{"formula": "bixbyite In2O3", "sg": "Ia-3", "experiment": "formation enthalpy = -925.79 kJ/mol (cubic, 298.15 K)", "xc": "optB86b-vdW", "ΔEf [eV atom⁻¹]": -1.73}
{"formula": "orthorhombic Eu3Sb4S9", "sg": "#62", "xc": "DFT-LDA", "ΔEf [eV atom⁻¹]": -1.07}
{"formula": "cubic strontium dichloride", "experiment": "formation enthalpy = -833.9 kJ/mol, or -2.881 eV/atom (quoted from a thermochemical compilation)", "xc": "vdW-DF3-opt2", "ΔEf [eV atom⁻¹]": -2.74}
{"formula": "BaMnO3", "sg": "P63mc", "xc": "DFT-LDA", "ΔEf [eV atom⁻¹]": -2.61}